r²SCAN+SOC gives a Cu3Au-type MgPt3(111) slab (11.3-Å-thick slab) a density of states within about 0.2 eV of the Fermi energy of 0.841 states/eV per atom.
DFT (PBEsol) predicts that a neutral vacancy on the Cs sublattice (VCs) in Cs2MgPb (space group Cmcm) (supercell of 32 atoms) has a net spin magnetization integrated over the cell of 0.996 Bohr magnetons and a maximum local spin moment of 0.050 Bohr magnetons.
DFT (PBEsol) gives a neutral vacancy on the Sr sublattice (VSr) in KSrBr3 (space group R-3) (supercell of 30 atoms) a calculated max. energy gap near EF of 1.986 eV and a calculated gap between the highest occupied and lowest unoccupied levels of 1.986 eV.
r²SCAN+D3(BJ) predicts that TaNbW6S12Se4 (space group Imm2) has a V/N of 18.9 Å^3/atom.
r²SCAN+SOC predicts that the (010) surface of Ir2Si (space group Pnma) (4.0 Å film) has a vacuum work function of 5.20 eV.
DFT (PBEsol) gives a Fe3CoNi6(010) slab (space group P21/m) (8.0-Å-thick slab) a density of states within about 0.2 eV of the Fermi energy of 0.946 states/eV per atom, an electron spin polarization in an energy window around EF of -65.68 % and a maximum local spin moment of 2.881 Bohr magnetons.
r2SCAN meta-GGA gives Cu-site Mn (MnCu) in CoCuSn4 (space group P4/mmm) (1 of 4 replaced) (remark: doubtful) a substitutional energy of -0.09 eV.
SOGGA predicts that Ca2CuAgTe2F2 (space group P-4m2) (remark: doubtful: it includes the strain energy of another functional's geometry) has an energy relative to the composition-weighted average of CaCuTeF and CaAgTeF in their P4/nmm forms of 21.11 meV per atom.
DFT-LDA gives a MoCoNi2Si5(100) slab (space group I-4m2) (7.5-Å-thick slab) a density of states within about 0.2 eV of the Fermi energy of 0.559 states/eV per atom.
r2SCAN meta-GGA gives W-site Mg (MgW) in δ-WN (1 of 18 replaced) a cell parameter a of 2.862 Å, a lattice parameter c of 2.879 Å, an average of the 6 shortest interatomic distances from the doping site of 2.204 Å and a relative variation of the volume per atom of -0.342 %.
MACE-MPA-0 (machine-learned potential) predicts that Ba2CaMgPt4Ga4 (space group C2/m) has a Voigt–Reuss–Hill shear modulus of 24.28 GPa, a Young's modulus (Voigt–Reuss–Hill average) of 64.43 GPa, a highest Γ-point phonon frequency of the simulation cell of 232.5 1/cm, an energy relative to the composition-weighted average of BaCaPt2Ga2 and BaMgPt2Ga2 in their P-3m1 forms of 14.28 meV per atom, a VRH Poisson's ratio of 0.327 and a speed of sound (longitudinal, polycrystalline) of 3.338 km s⁻¹.
rVV10 gives a two-dimensional crystal of Fe2NiTe2 (space group Ibam) (1-layer) a vacuum work function of 4.29 eV.
HSE06 hybrid DFT gives Sr2Sn3O8 (space group C2/m) a lowest photon energy hν with α ≥ 10 μm⁻¹ of 5.305 eV, a reflectance at 589 nm of 8.371 %, an index of refraction at 589 nm of 1.814, an optical extinction coefficient at a wavelength of 589 nm of 0.000, an index of refraction at 193 nm of 2.046 and an optical extinction coefficient at a wavelength of 193 nm of 0.337.
HSE06 hybrid DFT predicts that Ag2Al3 (space group P-3m1) has a V/N of 17.9 Å^3/atom.
DFT (PBEsol) gives LaAuS2 (space group C2/m) a transverse elastic wave velocity in the polycrystal of 1.289 km s⁻¹ and a Debye characteristic temperature from elastic data of 144.3 K.
DFT (PBEsol) gives a FeCoPd4(101) slab (space group P4/mmm) (10.5-Å-thick slab) a surface energy γ of 2.09 J/m2.
r2SCAN meta-GGA gives a MnCoZn2(100) slab (space group I4/mmm) (7.3-Å-thick slab) a calculated band gap of 0.00 eV.
BEEF-vdW gives a neutral Pt-on-Au antisite defect (PtAu) (site 5 of 5) in PtAu15 (space group P-6m2) (supercell of 32 atoms, under platinum-rich conditions) (remark: doubtful: it includes the strain energy of another functional's geometry) a formation enthalpy of 0.02 eV.
r²SCAN+rVV10 gives a neutral vacancy on the O sublattice (VO) (next to 1 Al and 1 Mo) in Sr3Al2MoO9 (space group P-3m1) (supercell of 45 atoms) a net spin magnetization integrated over the cell of 2 Bohr magnetons and a maximum local spin moment of 0.474 Bohr magnetons.
r²SCAN+SOC gives a neutral vacancy on the Sc sublattice (VSc) (8-fold site) in Sc3Ir2Cu (space group P4/mmm) (24-atom supercell, elemental reference states) a formation enthalpy of 4.34 eV.
When bulk BeGeN2 (Pmc21) is measured, the band gap is 4.9 eV (powder, diffuse reflectance). HISS+SOC gives the (010) surface of BeGeN2 (space group Pna21) (11.8 Å film) a calculated band gap of 4.63 eV.
HISS predicts that an inverse Heusler Fe2CoSi(110) slab (space group F-43m) (3.9-Å-thick slab) has a magnetic moment per atom of 2.00 μB per atom.
DFT-LDA gives CsTlCl2 (space group R3m) (remark: doubtful: it includes the strain energy of another functional's geometry) an enthalpy of formation of -1.55 eV atom⁻¹.
r2SCAN meta-GGA gives a neutral native Al interstitial (Al(i)) in InAl4Sb5 (space group I-4m2) (supercell of 30 atoms) a largest displacement of a host atom of 0.061 Å.